DFT results

We ran PBEsol on SrSnS2 (space group Pmn21, #31) and found that its volume is 25.5 Å^3/atom.
When PdPtNi4B2 (space group Pm, #6) is calculated with r²SCAN, the volume is 10.3 Å^3/atom.
When MoVC2 (space group P-3m1, #164) is calculated with r2SCAN+D3(BJ)-ATM, the volume is 9.8 Å^3/atom.
When Sc6PAs5 (space group C2/m) is calculated with r²SCAN, the volume is 20.2 Å^3/atom.
When Sc2Se3 (space group P21/m) is calculated with HSE06, the volume is 24.8 Å^3/atom.
We ran PBEsol on Zn8N4HF3 (space group C222) (remark: doubtful: it relaxed to a cell whose proportions differ from the given one's by over 8%) and found that its volume is 10.7 Å^3/atom.
We ran SevenNet-l3i5 (machine-learned potential) on V8Cr3W (space group C2/m, #12) and found that its volume is 13.1 Å^3/atom.
When pyrite-type platinum dioxide is calculated with MACE-MPA-0 (machine-learned potential), the volume is 10.4 Å^3/atom.
We ran MACE-MPA-0 (machine-learned potential) on Cu4Hg2Sn2SeSTe6 (space group Cm, #8) and found that its volume is 29.3 Å^3/atom.
We ran PBEsol on Y3AuZn2AlGa2 (space group Amm2, #38) and found that its volume is 19.5 Å^3/atom.
We ran PBEsol on HfN (hafnium nitride) (space group P-62m, #189) and found that its volume is 12.5 Å^3/atom. In the lab, HfN (Fm-3m) shows a volume of 11.53 Å³/atom (diffraction).
When MgAc2O4 (space group I4/mmm, #139) is calculated with PBEsol, the volume is 14.4 Å^3/atom.